Calculated properties

## trigonal Nb$_{2}$BaO$_{6}$ (space group P-31m, No. 162)
HSE06 results
computed energy band gap: 4.94 eV
expt.: Nb2BaO6 (C2221): band gap = 3.77 eV (powder, diffuse reflectance)

## BaSr2As2 (space group P-3m1)
r²SCAN results
computed direct gap E$_{g}$^dir: 1.79 eV

## monoclinic HfPb$_{3}$O$_{8}$ (space group P2, No. 3)
r²SCAN+rVV10 results
average volume per atom: 13.1 Å3/atom

## Sr6Bi2Se3 (space group C2/m)
r²SCAN results
average volume per atom: 38.5 Å3/atom

## monoclinic ErBO$_{3}$ (space group C2/c, No. 15), hydrogen in an interstitial position (H$_\text{i}$)
derived from HSE06, and from the study of a defect (r²SCAN, against HSE06's band edges) results
remark: 4f levels left out
E$_{form}$(H⁺) at the H donor level: 2.32 eV

## hexagonal Ni$_{3}$Co$_{2}$Te (space group P6$_{3}$/m, No. 176)
r²SCAN results
calculated density: 8.60 g/cm³
energy relative to competing phases: 76 meV/atom
cohesive energy: 4.29 eV per atom
total density of states (TDOS) at E$_{F}$: 0.56 per eV per atom

## monoclinic Al$_{6}$ZnAs$_{4}$Se$_{4}$ (space group Pm, No. 6)
r²SCAN+rVV10 results
calculated density: 3.97 g/cm³
energy relative to competing phases: 23 meV/atom
cohesive energy: 3.90 eV per atom

## La2Sc2SnSiO (space group C2/m)
r²SCAN results
largest site-resolved magnetic moment: 0.21 μ_B
saturation magnetisation μ_0M_s: 0.12 T
absolute DOS spin polarization at E$_{F}$: 27 %

## trigonal MoNb$_{2}$C$_{3}$ (space group P-3m1, No. 164)
r²SCAN results
calculated density: 8.04 g/cm³
energy relative to competing phases: 113 meV/atom
cohesive energy: 7.26 eV per atom
total density of states (TDOS) at E$_{F}$: 0.43 per eV per atom

## orthorhombic SnTe (space group Pnma, No. 62)
r²SCAN+rVV10 results
calculated density: 6.35 g/cm³
energy relative to competing phases: 13 meV/atom
cohesive energy: 3.26 eV per atom
expt.: SnTe (Fm-3m): density = 6.5 g/cm³, cohesive energy = 568 kJ/mol (heats of formation)

## Zn2SbI (space group I-42d)
HSE06 with spin-orbit coupling results
computed energy band gap: 1.85 eV

## trigonal Nb$_{4}$Ga$_{2}$In$_{3}$Li$_{3}$O$_{8}$ (space group P-3, No. 147)
r²SCAN results
net magnetic moment μ: 0.00 Bohr magnetons per atom

## triclinic Sn$_{5}$Al$_{12}$CdO$_{24}$ (space group P1, No. 1)
r²SCANh results
computed energy band gap: 3.68 eV

## coesite (SiO$_{2}$)
HSE06 results
computed energy band gap: 7.71 eV
expt.: SiO2 (quartz, P3121): band gap = 9.0 eV (approximate)

## (100)-oriented triclinic Cd$_{3}$Na$_{14}$Sb$_{4}$O$_{20}$ surface (space group P-1, No. 2)
r²SCAN results
surface formation energy: 0.73 J/m²

## rhombohedral C$_{4}$HB$_{3}$N$_{3}$ (space group R-3m, No. 166)
r²SCAN+rVV10 results
net magnetic moment μ: 0.00 Bohr magnetons per atom